DFT results

Y4SeS3Te2 [No. 5] by r2SCAN meta-GGA => volume 30.8 Å³ per atom
Ag3TaSSe3 [No. 160] by DFT (PBEsol) => volume 27.9 Å³ per atom
Lu-Ti-Al compound LuTiAl6 [No. 187] by HSE06 hybrid DFT => volume 17.0 Å³ per atom
SrCaNI [No. 164] by AM05 => volume 24.4 Å³ per atom
beryllium copper chloride BeCu2Cl4 [No. 121], at 16 GPa by GFN1-xTB (tight binding) (remark: doubtful: it relaxed to a cell whose proportions differ from the given one's by over 8%) => volume 15.5 Å³ per atom
MgCdZn2Se2S2 [No. 5] by HSE06 hybrid DFT => volume 23.6 Å³ per atom
BaGeAs2O8 [C2/m] by DFT (PBEsol) => volume 13.9 Å³ per atom
CdHgTe2 [R3m] by PBEsol+D3(BJ) => volume 33.5 Å³ per atom
W2Ir3Zn [P4/mmm] by DFT (PBEsol) => volume 14.3 Å³ per atom
disilicon dinitride oxide [No. 36], -0.8% biaxial strain in the (100) plane by OFR2 => volume 11.8 Å³ per atom [experiment: unstrained Si2N2O (Cmc21): volume 11.76 Å³/atom (diffraction)]
Ga2AlPN2 [No. 44] by DFT (PBEsol) => volume 13.7 Å³ per atom
PbCd3S2Te2 [No. 156] by MACE-MPA-0 (machine-learned potential) => volume 33.5 Å³ per atom
barium ruthenium iron sulfide BaRuFeS6 [No. 187] by DFT (PBEsol) => volume 21.7 Å³ per atom
MgPbSn4Se3S3 [No. 10] by MACE-MPA-0 (machine-learned potential) => volume 26.1 Å³ per atom
zirconium nickel phosphide ZrNi6P4 [No. 187] by DFT (PBEsol) => volume 11.7 Å³ per atom
ordered Cd0.5Zn0.5S [No. 115], +0.8% uniaxial strain along [001] by DFT (PBEsol) => volume 21.9 Å³ per atom
CdZn3S3Se [R3m] by SevenNet-l3i5 (machine-learned potential) => volume 22.5 Å³ per atom
Zn3SeTe2 [P3m1] by vdW-DF-cx => volume 27.2 Å³ per atom
Ga5AlN4As2 [No. 156] by HISS => volume 14.2 Å³ per atom
Hf-Fe-Ir-In compound HfFeIrIn [No. 216], -1.2% biaxial strain in the (110) plane by DFT (PBEsol) => volume 15.4 Å³ per atom
CaBiS2Br [C2/m], +3% biaxial strain in the (010) plane by MACE-MPA-0 (machine-learned potential) => volume 29.6 Å³ per atom
Ir-Pt-Al compound IrPt2Al2 [No. 164], at 5 GPa by sX-LDA => volume 14.1 Å³ per atom
beryllium zinc sulfide BeZnS2 [No. 115], at 1.5 GPa by PET-OMat-S (machine-learned potential) => volume 16.9 Å³ per atom
Mn-Al-In compound MnAlIn [No. 74] by PET-OMat-S (machine-learned potential) (remark: not the ground state) => volume 18.5 Å³ per atom
antiperovskite Sr3PbO [Pm-3m] by DFT-LDA => volume 25.8 Å³ per atom [experiment: volume 27.32 Å³/atom (diffraction)]
Mo4ZnGeC2 [No. 187] by rSCAN => volume 13.2 Å³ per atom
sodium titanium cobalt oxide Na3Ti2CoO6 [No. 12] by SevenNet-0 (machine-learned potential) => volume 10.8 Å³ per atom
KAgAsCl6 [No. 5] by DFT-LDA => volume 26.1 Å³ per atom
MgScPt [P21/m] by PET-MAD-S 1.6 (machine-learned potential) => volume 18.5 Å³ per atom
Rb2HfCl4Br2 [No. 139] by GAM => volume 32.4 Å³ per atom
C15 NbCr2 by LAK => volume 14.4 Å³ per atom [experiment: volume 14.13 Å³/atom (diffraction)]
rocksalt indium monoselenide by r2SCAN meta-GGA => volume 25.2 Å³ per atom